Calculated properties

AuBiSe2 in P3m1 / MACE-MPA-0 (machine-learned potential) / volume 33 Å³ per atom
TaNbSe5 in Cm, +1.5% uniaxial strain along [001] / PBE / calculated band gap 0.5 eV
HfSiO4 in P21 / PBEsol / mean distance from the Si site to its 7 nearest neighbours 2.064 Å
Ga3P2As in P3m1, on the lattice of In3P2As / HSE06 / calculated band gap 0.0 eV
NbNO in I4_1md, +2% uniaxial strain along [110] / GW (G0W0 from PBE) / calculated smallest direct gap 2.157 eV [experiment: NbNO (P21/c): band gap 2.1 eV (film)]
Zn3Al2Ge3N8 in Pm, -0.8% uniaxial strain along [100] / PBEsol / longest distance from Ge to its first shell of neighbours 1.980 Å / mean transverse strain 0.285 %
GeSb2S4 in I-4m2 / PBEsol / energy of formation -0.2 eV per atom
NbWO4 in I-4m2 / r2SCAN / density of states within about 0.2 eV of the Fermi level 0.231 states/eV per atom
tungsten(IV) sulfide (WS2), 2D form, -0.5% biaxial strain in its plane / GFN1-xTB (tight binding) / mean electron mass 0.40 electron masses
TiCo2Al in P4/mmm / PBEsol / net moment 0.2 μB per atom [experiment: TiCo2Al (L2_1, Fm-3m): saturation moment per atom 0.177 μB]
MnNi3Al2 in P4/mmm, -1.5% uniaxial strain along [100] / r2SCAN / density of states within about 0.2 eV of the Fermi level 0.482 states/eV per atom / spin polarisation near the Fermi level -26.52 % / largest spin moment on one atom 3.748 μB
AlCo in Pm-3m, on the lattice of SiCo / MACE-MPA-0 (machine-learned potential) / bulk modulus 295 GPa [experiment: unstrained AlCo (CsCl type, Pm-3m): bulk modulus 162 GPa]
K2Zn6O7 in P4_2/mnm, -0.75% biaxial strain in the (100) plane / SevenNet-l3i5 (machine-learned potential) / energy relative to the unstrained cell -0.915 meV/atom / mean in-plane stress, positive in tension -0.947 GPa
LaLuSc2O6 in Pm / r2SCAN / volume 13 Å³ per atom
V2SeS in Pmmn, +1.6% biaxial strain in the (010) plane / PET-OMAD-S (machine-learned potential) / energy relative to the unstrained cell 4.687 meV/atom / mean in-plane stress, positive in tension 3.199 GPa
TiTa2NbO8 in Immm / CHGNet 0.3.0 (machine-learned potential) (remark: without LO-TO splitting) / top optical phonon 573 cm⁻¹
Si11GeN16 in P1 / HSE06@PBE / calculated band gap 5.9 eV
CdHg2ZnTe4 in Pmm2, +1.2% uniaxial strain along [001] / r2SCAN / longest distance from Hg to its first shell of neighbours 2.843 Å / mean transverse strain -0.487 %
famatinite-type Cu3AsSe4, -1.5% uniaxial strain along [100] / r2SCAN / lattice constant c 11.12 Å / density 5.655 g/cm³ / mean distance to the nearest neighbour 2.391 Å / shortest distance from As to its first shell of neighbours 2.452 Å / longest distance from As to its first shell of neighbours 2.452 Å / mean transverse strain 0.585 % [experiment: unstrained Cu3AsSe4 (I-42m): a = 5.57, c = 10.957 Å (298 K), density 5.61 g/cm³]
Pd4Se3S5 in R3, +1.6% biaxial strain in the (0001) plane / PBEsol / volume 18 Å³ per atom
CdSiSeTe2 in R3m, -3.6% biaxial strain in the (0001) plane / PBE+rVV10L (remark: doubtful: the k-mesh, or the interpolation on it, may be too coarse) / density of states within about 0.2 eV of the Fermi level 0.436 states/eV per atom
WMoS3Se, 2D form, +0.8% uniaxial strain in its plane, at right angles to a shortest lattice vector / r2SCAN (remark: doubtful) / ionization potential 6.0 eV
monoclinic caustic soda in P2_1/m, -3% uniaxial strain along [100] / PBE (remark: doubtful) / lattice constant c 6.021 Å
Cu3FeSi4 in R3, at 5 GPa / PBE / lattice constant a 6.673 Å / lattice constant c 7.515 Å / density 6.169 g/cm³ / mean distance to the nearest neighbour 2.398 Å / shortest distance from Fe to its first shell of neighbours 2.362 Å / longest distance from Fe to its first shell of neighbours 2.821 Å
HfTi6N7 in C2/m / SevenNet-0 (machine-learned potential) / bulk modulus 283 GPa
zirconium(IV) selenide (ZrSe2), 2D form, on the lattice of PtSe2 / r2SCAN / electron affinity 5.2 eV
Cd3ZnSSe3 in Cm, +1% biaxial strain in the (001) plane / HSE06@PBE / calculated band gap 1.5 eV
Pt2Ni2GeSi in P-6m2 / PBE / density of states within about 0.2 eV of the Fermi level 0.628 states/eV per atom
AlInGa2O6 in P-3m1, -1% biaxial strain in the (0001) plane / HSE06 / calculated band gap 4.0 eV
Cs2NaAlF6 in Fm-3m / r2SCAN (remark: doubtful) / hole mass (harmonic mean over directions) 4.856 m_e
Al4N3F3 in C2, +1% biaxial strain in the (001) plane / PBE / lattice constant a 9.572 Å / lattice constant b 4.683 Å / lattice constant c 5.265 Å / density 3.393 g/cm³ / mean distance to the nearest neighbour 1.889 Å / shortest distance from Al to its first shell of neighbours 1.861 Å
ZnGeN2 in R3m / PBE+D3(BJ) / elastic constant C44 68.48 GPa